We ran GW (G0W0 from PBE) on AlBN2 (P3m1) (at 4 GPa) and found that its calculated min. direct gap is 6.812 eV.
When Sb2O2BrI (P4mm) is calculated with B3LYP, the calculated min. direct gap is 2.829 eV.
We ran HSE06@PBE on a two-dimensional (2D) nanosheet of Hf₃S₅Te (+6% in-plane biaxial strain) and found that its calculated min. direct gap is 2.657 eV.
When ScYAl₂N₄ (P4̄2m) is calculated with rVV10, the calculated min. direct gap is 1.805 eV.
When PbSnO₃ (P4mm) (in the PbTiO₃ lattice) is calculated with r²SCAN, the calculated min. direct gap is 3.356 eV. Experimentally, unstrained PbSnO3 (Fd-3m) has a band gap of 2.8 eV (powder, UV-vis diffuse reflectance).
We ran WC on Pb2HfTiO6 (P4/mmm) and found that its calculated min. direct gap is 1.647 eV.
We ran HSE06@PBE on P-AuBr (under uniaxial strain of -2.25% in the [100] direction) and found that its calculated min. direct gap is 2.339 eV.
When Ca2ZrTiO6 (P4/mmm) is calculated with HSE06, the calculated min. direct gap is 4.087 eV.